DFT results

## WSeS [P-1], P substituting for Se (site 1 of 2), 1 in 8
GGA-PBEsol results
calculated max. energy gap near E$_{F}$: 0.522 eV
calculated occupied-unoccupied gap: 0.000 eV
lab value: WSeS (P3m1): optical gap = 1.89 eV (film, 1 layer, 4 K, reflectance contrast and photoluminescence)